1. Mg3HgO2S2 (C2): r2SCANh theoretical bandgap energy 2.25 eV
2. intermetallic AuAl (Cmcm), substitutional gallium on the aluminum site, 1 in 12: PBEsol substitutional energy 0.43 eV
3. SbAs3P12 (R3m): r2SCAN+D3(BJ) electronic density of states near the Fermi level (within about 0.4 eV) 0.181 states/eV per atom
4. SrMgCu2Zn2 (P-3m1): PBEsol theoretical bandgap energy 0.00 eV
5. indium mercury telluride (In6HgTe4) (P-1), (110) surface, 4.0 Å film: r2SCAN surface energy per unit area 0.16 J m-2
6. NbTe3, Zr substituting for Nb in a sheet, 1 in 8: MS-B86bl electronic density of states near the Fermi level (within about 0.4 eV) 0.435 states/eV per atom
7. scandium rhodium selenide (Sc7Rh2Se2), (010) thin film, about 14 Å thick (on the ordered crystal's own axes), with Co for the outermost Rh: PBEsol mean NN distance 2.582 angstrom, vertical distance between the top and bottom atoms 12.30 angstrom, nearest-neighbour separation between a substitutional atom and the host film 2.401 angstrom
8. intermetallic Ir2RhGa6 (P-3m1), substitutional silicon on the gallium site (next to 4 Ir), 1 in 24: LDA electronic density of states near the Fermi level (within about 0.4 eV) 0.430 states/eV per atom
9. calcium nickel antimonide (Ca6NiSb2) (P-62m), (10-10) surface, 7.1 Å film: MS-PBEl workfunction 2.74 eV
10. Pd2AuAg2In2 (C2/m), (100) surface, 9.1 Å film: HSE06 theoretical bandgap energy 0.00 eV
11. Bi2Te3-type In2Te3 (R-3m), Mg substituting for In, 1 in 14: LDA electronic density of states near the Fermi level (within about 0.4 eV) 0.412 states/eV per atom
12. intermetallic HfTi2Al4 (I4/mmm): LDA electronic density of states near the Fermi level (within about 0.4 eV) 0.755 states/eV per atom
13. iron silicide (Fe13Si2) (C2/m): HSE06 theoretical bandgap energy 0.00 eV
14. Cs2ThI4Br2 (I4/mmm): BEEF-vdW volume per atom 50.6 Å³/atom
15. Cd2HgS2Te (I-4m2), (100) surface, 8.6 Å film: r2SCAN E_vac − E_VBM 5.55 eV
16. TiV2, (10-10) film, about 13 Å thick, with Zn for the outermost V: optB88-vdW workfunction 3.68 eV
17. intermetallic SrNiGa3 (I4mm), (100) surface, 4.3 Å film: r2SCAN electronic density of states near the Fermi level (within about 0.2 eV) 0.667 states/eV per atom
18. strontium titanium oxide (SrTiO3) (R-3), (11-20) surface, 10.7 Å film: r2SCAN E_vac − E_VBM 6.00 eV; vs measured: SrTiO3 (cubic perovskite, Pm-3m): ionisation energy = 7.5 eV ((001) face, photoelectron spectroscopy)
19. AgGaSTe (Cc), (010) surface, 8.4 Å film: LDA (remark: doubtful: it includes the strain energy of another functional's geometry) surface energy per unit area 0.46 J m-2
20. rubidium sodium tantalum oxide (RbNaTa2O6) (P4/mmm), neutral interstitial hydrogen, 30-atom cell, from the pure elements: r2SCAN formation energy E_f 1.13 eV
21. intermetallic Ti2Co2Cu (P4/mbm), (101) surface, 10.5 Å film: r2SCAN+rVV10 electronic density of states near the Fermi level (within about 0.2 eV) 0.691 states/eV per atom
22. strontium nickel oxide (Sr4NiO6) (R-3c): r2SCAN+rVV10 theoretical largest spacing between adjacent energy levels near the Fermi level 2.295 eV, theoretical gap between the highest occupied and lowest unoccupied levels 1.534 eV
23. intermetallic Fe4PdNi7 (P-1), neutral nickel-on-iron antisite (next to 3 Fe, 8 Ni and 1 Pd), 24-atom cell: PBEsol electronic density of states near the Fermi level (within about 0.4 eV) 1.023 states/eV per atom, spin polarization P close to the Fermi level -54.44 %, total magnetic moment per cell 28.91 μB, maximum local spin moment 2.748 μB
24. CsRbBrI (P4/mmm), S substituting for Br, 1 in 8: r2SCAN (remark: doubtful) theoretical gap between the highest occupied and lowest unoccupied levels 1.164 eV